First-principles data

With r2SCAN, we obtain for In3AlP4 in P-43m a density of 4.23 g/cm³, an energy above competing phases of 9 meV/atom and a cohesive energy of 3.50 eV/atom.

With r2SCAN, we obtain for monoclinic Al2 S1 Se2 in Cc an electronic permittivity by r2SCAN of 4.98.

With r2SCAN, we obtain for the (010) facet of orthorhombic Al1 Ca2 Cr1 O5 in Ima2 a surface energy of 1.6 J/m2.

Calculations on the (116) facet of chalcopyrite ZnGeSb2 in I-42d with r2SCAN+rVV10 yield a surface energy of 0.7 J/m2.

With derived from DFT (r2SCAN), we obtain for arsenopyrite iron arsenic sulfide a band gap of the r2SCAN run from which G0W0 starts of 0.83 eV.

With r2SCAN, we obtain for wolframite-type scandium niobate a volume of 12 Å³/atom.

Calculations on orthorhombic Hg2 La1 Mg5 in Immm with r2SCAN yield a net moment of 0.0 μB/atom.

Calculations on the (11-3) facet of monoclinic Au2 Cu1 La2 in C2/m with r2SCAN yield a work function of 3.1 eV.

Calculations on alpha-lithium aluminate (gap: G0W0, wavelength: 150, thickness: 500) with r2SCAN with independent particles and G0W0's gap, at 150 nm yield a refractive index at 150 nm, if that lies below the direct gap of 1.80 and a birefringence at 150 nm, if that lies below the direct gap of 0.026.

With r2SCAN+rVV10, we obtain for monoclinic As2 Ba1 P1 in C2 a bulk modulus of 43 GPa.

With the RPA on formation and cohesion (on r2SCAN's orbitals), we obtain for Sb2Te2S in R-3m a cohesive energy by the RPA of 2.70 eV per atom and a formation energy by the RPA of -0.17 eV per atom.

With r2SCAN, we obtain for cubic Cr3 N1 Ta3 in Fd-3m a volume of 13 Å³/atom.

Calculations on GdCo2Ni2B in Cmm2 with r2SCAN yield a shear modulus of 69 GPa and a Young's modulus of 182 GPa.

With r2SCAN+rVV10, we obtain for Ga4SnSb2Te in I-42m a density of 5.51 g/cm³, an energy above competing phases of 21 meV/atom and a cohesive energy of 3.15 eV/atom.

Calculations on SiAs4Te7 in P-3m1 with rev-vdW-DF2 (remark: with spin-orbit coupling) yield an energy above competing phases of 41 meV/atom.

Calculations on CaLaC in R3m with r2SCAN yield an energy of formation of -0.1 eV/atom.

Calculations on HfTiO4 in P21212 with G0W0@r2SCAN yield a computed excess of the least direct gap over the band gap by G0W0, before the exciton of 0.00 eV.

Calculations on hexagonal B1 Mn6 Si2 in P-62m with PBEsol (remark: the magnetic order is undecided) yield a net moment of 0.0 μB/atom.

Calculations on orthorhombic Dy1 Fe4 Si2 in Pnnm with r2SCAN (remark: 4f moments left out) yield a largest atomic moment of 2.57 μB, a magnetisation of 1.08 T, a size of the spin polarisation at Fermi level of 26 % and a lead of parallel spins over the best other order of 5 meV per magnetic atom.

With r2SCAN+rVV10, we obtain for rhombohedral Cu3 Hf3 S8 in R-3m a net moment of 0.0 μB/atom.

With HSE06, we obtain for Zn2OSe in I-42d a computed least direct gap of 1.84 eV.

Calculations on the (212) facet of orthorhombic Au1 Ni1 Sn1 in Pnma (NSP calculation) with r2SCAN yield a work function of 4.7 eV.

With r2SCAN+U, we obtain for tetragonal bismuth ferrite in P4mm a volume of 13 Å³/atom. In experiments on BiFeO3 (R3c), the volume is 12.36 Å³/atom (296 K, diffraction).

Calculations on tetragonal O4 V1 Zn2 in P4_122 with r2SCAN yield a shear modulus of 61 GPa and a Young's modulus of 164 GPa.

Calculations on orthorhombic As1 Ca1 Li1 in Pnma with diffusion Monte Carlo on cohesion (with LDA's fixed nodes, against r2SCAN+rVV10) yield a correction by diffusion Monte Carlo to the cohesive energy of -0.19 eV per atom.

With the Wannier-Mott model (on r2SCAN's masses and permittivity), we obtain for tetragonal Al2 Mg1 Te4 in I-4 (remark: by the Wannier-Mott model) a computed binding energy of the exciton that the optical gap counts of 0.10 eV.

Calculations on β-NaFeO2-type lithium gallium selenide with r2SCAN yield a volume of 23 Å³/atom. Experiment gives it a volume of 22.98 Å³/atom (diffraction).

With r2SCAN, we obtain for the (110) surface of Y2ZnSi3 in Imm2 a work function of 3.9 eV.

With r2SCAN+U+rVV10, we obtain for monoclinic Cu1 F7 Na1 Zn2 in C2/c (remark: the magnetic order is undecided) a largest atomic moment of 0.78 μB, a magnetisation of 0.00 T and a lead of parallel spins over the best other order of -0.2 meV per magnetic atom.

With r2SCAN, we obtain for tetragonal Ir2 Si2 Sr1 in I4/mmm (NSP calculation) a density of 9.83 g/cm³, a cohesive energy of 6.03 eV/atom and a states at Fermi level of 0.24 per eV per atom.

With r2SCAN, we obtain for clinopyroxene cobalt metagermanate a bulk modulus of 135 GPa.

Calculations on monoclinic Rb1 Se8 V5 in C2/m (u: 3.9, j: 0.45, double counting: fixed, bands: pbesol, kelvin: 600) with PBEsol+DMFT at 600 K with U = 3.9 eV, J = 0.45 eV and a fixed double counting yield a magnetic ions' share of the states at the poorer edge of the gap by DMFT, taken as 0 if there is no gap or a wide band sets it of 0.00 %.